Simulation summary

Q: What does r2SCAN+U give for BaEr2NiO5 (Immm)?
A: The frequency of the highest phonon mode is 822 cm-1, the highest zone-center longitudinal optical phonon frequency is 822 cm-1, the arithmetic mean of the phonon frequencies is 282 cm-1, the first-moment Debye temperature is 541 K, the largest phonon band gap is 154 cm-1 and the zero-point energy is 52.4 meV/atom.

Q: What does DFT-r2SCAN give for CdZn$_4$Se$_5$ (R3m)?
A: The frequency of the highest phonon mode is 245 cm-1, the highest zone-center longitudinal optical phonon frequency is 245 cm-1, the arithmetic mean of the phonon frequencies is 146 cm-1, the first-moment Debye temperature is 281 K, the largest phonon band gap is 0 cm-1 and the zero-point energy is 27.2 meV/atom.

Task: estimate the r2SCAN+U result for NiRuF$_6$ (R$\bar{3}$).
Answer: frequency of the highest phonon mode 674 cm-1, highest zone-center longitudinal optical phonon frequency 673 cm-1, arithmetic mean of the phonon frequencies 305 cm-1, first-moment Debye temperature 585 K, largest phonon band gap 58 cm-1 and zero-point energy 56.7 meV/atom

Q: What does DFT-r2SCAN give for Cs$_2$AuH$_5$ (I4mm)?
A: The frequency of the highest phonon mode is 2076 cm-1, the arithmetic mean of the phonon frequencies is 639 cm-1, the first-moment Debye temperature is 1225 K, the largest phonon band gap is 693 cm-1, the zero-point energy is 118.7 meV/atom and the c$_V$(298 K) is 0.253 kJ/(kg K).

Task: estimate the DFT-r2SCAN result for MgPd$_3$O$_6$ (Cmmm).
Answer: frequency of the highest phonon mode 747 cm-1, highest zone-center longitudinal optical phonon frequency 731 cm-1, arithmetic mean of the phonon frequencies 398 cm-1, first-moment Debye temperature 764 K, largest phonon band gap 0 cm-1 and zero-point energy 74.1 meV/atom

Task: estimate the r2SCAN+rVV10 result for Sr$_2$ZnBiAs (Cmc2$_1$).
Answer: frequency of the highest phonon mode 240 cm-1, highest zone-center longitudinal optical phonon frequency 240 cm-1, arithmetic mean of the phonon frequencies 111 cm-1, first-moment Debye temperature 213 K, largest phonon band gap 32 cm-1 and zero-point energy 20.6 meV/atom

Q: What does r2SCAN+U give for MgTiW(PO$_4$)$_3$ (Cc)?
A: The frequency of the highest phonon mode is 1271 cm-1, the highest zone-center longitudinal optical phonon frequency is 1271 cm-1, the arithmetic mean of the phonon frequencies is 490 cm-1, the first-moment Debye temperature is 939 K, the largest phonon band gap is 162 cm-1 and the zero-point energy is 91.0 meV/atom.

Task: estimate the r2SCAN+rVV10 result for CdSnSbAs (Cc) (remark: may be too low, without LO-TO splitting).
Answer: frequency of the highest phonon mode 222 cm-1

Q: What does r2SCAN+rVV10 give for Dy$_2$CdTe$_4$ (Fd$\bar{3}$m) (remark: may be too low, without LO-TO splitting)?
A: The frequency of the highest phonon mode is 171 cm-1.

Task: estimate the DFT-r2SCAN result for Tb$_2$OS$_2$ (P2$_1$/c).
Answer: frequency of the highest phonon mode 523 cm-1, arithmetic mean of the phonon frequencies 226 cm-1, first-moment Debye temperature 433 K, largest phonon band gap 68 cm-1, zero-point energy 42.0 meV/atom and c$_V$(298 K) 0.278 kJ/(kg K)

Task: estimate the DFT-r2SCAN result for EuCuSeF (P4/nmm).
Answer: frequency of the highest phonon mode 366 cm-1, highest zone-center longitudinal optical phonon frequency 366 cm-1, arithmetic mean of the phonon frequencies 145 cm-1, first-moment Debye temperature 278 K, largest phonon band gap 19 cm-1 and zero-point energy 26.9 meV/atom

In the lab, TeO2 (P43212) shows a Debye temperature of 235 K (single crystal, from elastic constants, resonant ultrasound elastic constants to 10 K).
Task: estimate the r2SCAN+rVV10 result for β-TeO$_2$.
Answer: frequency of the highest phonon mode 724 cm-1, highest zone-center longitudinal optical phonon frequency 720 cm-1, arithmetic mean of the phonon frequencies 348 cm-1, first-moment Debye temperature 668 K, largest phonon band gap 21 cm-1 and zero-point energy 64.8 meV/atom

Q: What does DFT-r2SCAN give for Ba3BiO6 (P21/c) (remark: has imaginary modes; may be too low, without LO-TO splitting)?
A: The frequency of the highest phonon mode is 571 cm-1.

Q: What does r2SCAN+U give for Sr$_3$La$_2$CoFe$_4$O$_{15}$ (R$\bar{3}$m) (remark: has imaginary modes; may be too low, without LO-TO splitting)?
A: The frequency of the highest phonon mode is 629 cm-1.

Q: What does DFT-r2SCAN give for Pt$_2$SeS (P$\bar{4}$m2)?
A: The frequency of the highest phonon mode is 428 cm-1, the highest zone-center longitudinal optical phonon frequency is 428 cm-1, the arithmetic mean of the phonon frequencies is 207 cm-1, the first-moment Debye temperature is 396 K, the largest phonon band gap is 50 cm-1 and the zero-point energy is 38.4 meV/atom.

Q: What does r2SCAN+rVV10 give for LiGaBr$_4$ (P2$_1$/c)?
A: The frequency of the highest phonon mode is 314 cm-1, the highest zone-center longitudinal optical phonon frequency is 313 cm-1, the arithmetic mean of the phonon frequencies is 137 cm-1, the first-moment Debye temperature is 263 K, the largest phonon band gap is 36 cm-1 and the zero-point energy is 25.5 meV/atom.

Q: What does DFT-r2SCAN give for B2 VRu (Pm-3m)?
A: The frequency of the highest phonon mode is 313 cm-1, the arithmetic mean of the phonon frequencies is 170 cm-1, the first-moment Debye temperature is 326 K, the largest phonon band gap is 0 cm-1, the zero-point energy is 31.7 meV/atom and the c$_V$(298 K) is 0.308 kJ/(kg K).

Q: What does DFT-r2SCAN give for SrGaTaO$_5$ (C2/c)?
A: The frequency of the highest phonon mode is 913 cm-1, the arithmetic mean of the phonon frequencies is 350 cm-1, the first-moment Debye temperature is 672 K, the largest phonon band gap is 83 cm-1, the zero-point energy is 65.1 meV/atom and the c$_V$(298 K) is 0.367 kJ/(kg K).

Task: estimate the DFT-r2SCAN result for Ag$_3$Sn$_2$Si$_3$P$_6$ (I$\bar{4}$3m).
Answer: frequency of the highest phonon mode 482 cm-1, highest zone-center longitudinal optical phonon frequency 479 cm-1, arithmetic mean of the phonon frequencies 236 cm-1, first-moment Debye temperature 453 K, largest phonon band gap 81 cm-1 and zero-point energy 43.9 meV/atom

Q: What does r2SCAN+U give for NiPdO3 (R-3)?
A: The frequency of the highest phonon mode is 643 cm-1, the highest zone-center longitudinal optical phonon frequency is 634 cm-1, the arithmetic mean of the phonon frequencies is 388 cm-1, the first-moment Debye temperature is 744 K, the largest phonon band gap is 82 cm-1 and the zero-point energy is 72.2 meV/atom.

Q: What does DFT-r2SCAN give for monoclinic fergusonite-type HoNbO$_4$?
A: The frequency of the highest phonon mode is 845 cm-1, the highest zone-center longitudinal optical phonon frequency is 845 cm-1, the arithmetic mean of the phonon frequencies is 365 cm-1, the first-moment Debye temperature is 699 K, the largest phonon band gap is 34 cm-1 and the zero-point energy is 67.8 meV/atom.

Q: What does DFT-r2SCAN give for Cu$_3$PO$_4$ (I$\bar{4}$2m) (remark: has imaginary modes; may be too low, without LO-TO splitting)?
A: The frequency of the highest phonon mode is 1018 cm-1.

Task: estimate the r2SCAN+U+rVV10 result for Ni(NO$_3$)$_2$·2H$_2$O (P2$_1$/c).
Answer: frequency of the highest phonon mode 3692 cm-1, highest zone-center longitudinal optical phonon frequency 3692 cm-1, arithmetic mean of the phonon frequencies 849 cm-1, first-moment Debye temperature 1629 K, largest phonon band gap 1902 cm-1 and zero-point energy 157.9 meV/atom

Q: What does r2SCAN+rVV10 give for Sn$_3$Se$_2$S$_2$ (C2/m)?
A: The frequency of the highest phonon mode is 287 cm-1, the arithmetic mean of the phonon frequencies is 149 cm-1, the first-moment Debye temperature is 286 K, the largest phonon band gap is 0 cm-1, the zero-point energy is 27.8 meV/atom and the c$_V$(298 K) is 0.286 kJ/(kg K).